CrO(OH) (Pmn21); r²SCAN+U; G-modulus: 115.4 GPa; Young modulus: 286 GPa
Ba1 H2 O4 Sn2 (P21/m, monoclinic), element: Sn; r²SCAN+rVV10, calibrated; tin-119 chemical isomer shift: 2.26 mm/s
B6 Na1 Ni12 (R-3m, rhombohedral); r2SCAN; magnetization M: 0.0 μB/atom
Eu1 H6 La1 Na1 (P3, trigonal); r2SCAN; E_form: -0.6 eV per atom
chalcopyrite BeSiAs2; GLLB-SC; calculated minimum direct gap minus fundamental gap from GLLB-SC: 0.00 eV
C1 Ta1 (P63/mmc, hexagonal), compare: structure; PBE; PBE-optimized volume: 11.38 Å^3/atom; formation energy ΔE_f at the Perdew–Burke–Ernzerhof level: -0.543 eV per atom; vs experiment: C1 Ta1 (Fm-3m): volume 11.04 Å³/atom (diffraction), formation enthalpy -0.759 eV/atom (298 K)
Co1 F9 Pd2 (C2, monoclinic); r²SCAN+U; maximum local magnetic moment: 2.64 Bohr magnetons; J_s: 0.16 T; E(lowest non-FM order) − E(FM): 5 meV per magnetic atom
Co1 F5 Li2 (C2/c, monoclinic); r²SCAN+U; V/N: 10 Å^3/atom
B1 F4 Li1 (P-42m, tetragonal); HSE06; calculated minimum vertical gap between the valence and conduction bands: 11.23 eV
B1 C2 Gd1 Mg1 (C2/m, monoclinic); r2SCAN; magnetization M: 1.4 μB/atom
As2 Cd1 Ge1 Rb1 (P-1, triclinic); r²SCAN+rVV10; magnetization M: 0.0 μB/atom
BaNiF4 (Cmc21); r²SCAN+U; ρ_calc: 5.16 g/cm^3
Cs1 O1 Rb1 (R-3m, rhombohedral); rev-vdW-DF2; magnetization M: 0.0 μB/atom
Al2 Be1 Li1 (Cmcm, orthorhombic); r2SCAN; G-modulus: 51 GPa; Young modulus: 122 GPa
Fe1 K1 O3 (R-3, rhombohedral); r2SCAN; maximum local magnetic moment: 2.34 Bohr magnetons; J_s: 0.00 T; E(lowest non-FM order) − E(FM): -137.2 meV per magnetic atom
As2 K2 Pt1 (Cmcm, orthorhombic), no spin; r2SCAN; E_form: -0.6 eV per atom